{"formula": "niobium tungsten rhenium sulfide (NbW₂ReS₈)", "sg": "Pmm2, orthorhombic", "case": "+1.6% uniaxial strain along [001]", "xc": "rev-vdW-DF2", "average volume per atom [Å^3/atom]": 18.3}
{"formula": "wurtzite MgTe", "case": "+2% biaxial strain in the (0001) plane", "xc": "DFT-LDA", "average volume per atom [Å^3/atom]": 33.0, "measured": "unstrained MgTe (P63mc): volume = 32.42 Å³/atom (diffraction)"}
{"formula": "Zn2Hg2Se3Te", "sg": "Pm", "xc": "PET-OMAD-S (machine-learned potential)", "average volume per atom [Å^3/atom]": 26.8}
{"formula": "spinel MgGa2O4", "sg": "Fd-3m", "xc": "GFN1-xTB (tight binding)", "average volume per atom [Å^3/atom]": 11.0}